First-principles data

| Compound | Space group | Method | Result | experimental value |
|---|---|---|---|---|
| NiRh6Pt | C2/m | r²SCAN | distance between nearest rhodium atoms 2.61 Å; nearest-neighbour Ni–Rh distance 2.63 Å; nearest-neighbour Rh–Pt distance 2.69 Å | - |
| Sc2Ni3Si2 | Pbam | r²SCAN | ΔEf -0.79 eV/atom | - |
| Zn2SrSb2 | P-3m1, No. 164 | GW (G0W0 from HSE06) | calculated minimum direct band gap 0.54 eV; Z_VBM 0.78; quasiparticle weight at the conduction band minimum 0.79 | band gap = 0.27 eV (polycrystal, thermal gap from the Seebeck maximum) |
| PdBaCsO3 | C2/m, No. 12 | HSE | magnitude of the largest Pd magnetic moment within atomic spheres 0.36 Bohr magnetons; magnitude of the largest O magnetic moment within atomic spheres 0.31 Bohr magnetons | - |
| TaHf2Mg3N6 | C2/m, No. 12 | r²SCAN | Im ε_inter at ħω = 3 eV 0.80; Im ε_inter at ħω = 5 eV 3.5 | - |
| Ba2MnAs2O8 | P-1, No. 2 | r2SCAN+U | mean atomic spin moment of manganese including its induced spin density 5 Bohr magnetons | - |
| SnCs2Po3 | C2/m, No. 12 | r2SCAN+rVV10 | nearest-neighbour Sn–Po distance 2.79 Å; nearest-neighbour Cs–Po distance 3.78 Å | - |
| Y4C2TeSe | P-6m2, No. 187 | r²SCAN | EF-referenced center of mass of the occupied Te 5p partial DOS -2.99 eV; occupation n_4p per Se atom 4.7; EF-referenced center of mass of the occupied Se 4p partial DOS -3.64 eV | - |
| In2Mg3Ca | C2/m, No. 12 | r²SCAN | volume-specific absorption cross-section σ_abs/V of a small sphere in H₂O (400–700 nm) 12 μm²/μm³; volume-specific absorption cross-section σ_abs/V of a small sphere in H₂O (700–1350 nm) 3.4 μm²/μm³ | - |
| Ti5LaBa4O15 | C2/m, No. 12 | r2SCAN+U | Ba-5d N(EF) per eV per Ba atom 0.018; La-5d N(EF) per eV per La atom 0.024; La-4f N(EF) per eV per La atom 0.028; Ti-3d N(EF) per eV per Ti atom 0.63; O-2p N(EF) per eV per O atom 0.013 | - |
| Pt3Ru4Ni2 | C2/m, No. 12 | r²SCAN | plasma frequency ωp 4.01 eV; root-mean-square Fermi velocity 3.16 ×10⁵ m/s; ρλ 10.7 ×10⁻¹⁶ Ω m²; minimum plasma frequency 3.02 eV; largest principal value of ωp 4.61 eV; ρλ product along the best axis 8.74 ×10⁻¹⁶ Ω m² | - |
| HfBa2O2S2 | I4/mmm, No. 139 | r²SCAN | ratio of bulk to shear moduli (K/G) 1.64; compressional wave velocity 4.84 km/s; shear sound velocity 2.81 km/s; average acoustic velocity 3.11 km/s; Debye temperature (ΘD) 336 K; amorphous limit of the lattice thermal conductivity 0.76 W/m·K | - |
| LiSbBr6 | C2/m | HSE | calculated minimum direct band gap 1.62 eV; calculated fundamental gap including spin–orbit effects 1.54 eV; calculated minimum direct band gap with spin-orbit coupling 1.57 eV | - |
| ThTe3 | Cmcm, No. 63 | r2SCAN+rVV10 | ΔEf -1.13 eV/atom | - |
| KMg4P3O12 | Pnnm, No. 58 | r2SCAN shifted to the HSE06 gap | real part of the refractive index for E ∥ a at 589 nm 1.57; n (E ∥ b, λ = 589 nm) 1.57; RI at 589 nm (along c) 1.58 | - |
| AlMgRbF6 | Imma, No. 74 | r²SCAN | effective mass of holes in the b direction 4.0 m_0; hole effective mass along c 17 m_0; a-axis hole mass mh,a 30 m_0 | - |
| PrAs2 | P21/c | r²SCAN | elastic constant C11 120 GPa; elastic constant C12 42.7 GPa; elastic constant C13 44.7 GPa; elastic constant C22 118 GPa; elastic constant C23 43.0 GPa; elastic constant C33 130 GPa | - |
| CoFe3La2Si4 | P-4m2, No. 115 | r²SCAN | ΔEf -0.52 eV/atom | - |
| Ti5CoSb2 | I4/mcm | r²SCAN | ρλ product along the least favorable axis 26.7 ×10⁻¹⁶ Ω m²; charge-current spin polarization Pj 7 % | - |
| VCa2NaF8 | Cmmm, No. 65 | r2SCAN+U shifted to the HSE06 gap | real part of the refractive index for E ∥ a at 589 nm 1.41; n (E ∥ b, λ = 589 nm) 1.43; RI at 589 nm (along c) 1.46 | - |
| Cu3Ag5HP4O16 | C2/c, No. 15 | r2SCAN+U | ΔEf -1.54 eV/atom | - |
| In5La4Sr | P4/mmm, No. 123 | r²SCAN | avg. Bader charge (Sr) 1.28 e; avg. Bader charge (La) 1.20 e; avg. Bader charge (In) -1.22 e | - |
| ThNI | P4/nmm, No. 129 | r2SCAN+rVV10 | K 26.2 GPa | - |
| CeBaNa2Br8 | P2/m, No. 10 | r2SCAN+rVV10 | absolute value of eQV_zz/h at the barium nucleus 73.9 MHz; highest nuclear quadrupole resonance frequency of barium 39.4 MHz | - |
| Pt2MgYGe2 | P-3m1, No. 164 | r²SCAN | plasma frequency ωp 5.47 eV; root-mean-square Fermi velocity 7.43 ×10⁵ m/s; ρλ 12.7 ×10⁻¹⁶ Ω m²; minimum plasma frequency 4.11 eV; largest principal value of ωp 6.04 eV; ρλ product along the best axis 10.8 ×10⁻¹⁶ Ω m² | - |
| PuBaO4 | Pbcm, No. 57 | r2SCAN+U | barium electric field gradient (Vzz) 4.49 ×10²¹ V/m²; electric field gradient asymmetry η at the barium nucleus 0.44; absolute value of eQV_zz/h at the barium nucleus 25.6 MHz; highest nuclear quadrupole resonance frequency of barium 13.2 MHz | - |
| AlZnPt6 | P4/mmm, No. 123 | r²SCAN | avg. Bader charge (Pt) -0.50 e; avg. Bader charge (Zn) 0.79 e; avg. Bader charge (Al) 2.21 e | - |
| AgMg6La2 | C2/m, No. 12 | r²SCAN | La-5d N(EF) per eV per La atom 1.18; La-4f N(EF) per eV per La atom 0.078; Ag-4d N(EF) per eV per Ag atom 0.038 | - |
| Ga4Au3CuLa2 | P-4m2, No. 115 | r²SCAN | DOS at the Fermi level 0.54 per eV per atom | - |
| inverse trirutile Mn2TeO6 | P4_2/mnm, No. 136 | r2SCAN+U | ratio of bulk to shear moduli (K/G) 2.36; compressional wave velocity 6.99 km/s; shear sound velocity 3.64 km/s; average acoustic velocity 4.07 km/s; Debye temperature (ΘD) 545 K; amorphous limit of the lattice thermal conductivity 1.6 W/m·K | - |
| SnGe7 | P-43m | r²SCAN | volume-specific absorption cross-section σ_abs/V of a small sphere in H₂O (400–700 nm) 7.1 μm²/μm³; volume-specific absorption cross-section σ_abs/V of a small sphere in H₂O (700–1350 nm) 1.8 μm²/μm³ | - |
| NiGe2 | Cmce, No. 64 | r²SCAN | K0 124 GPa | - |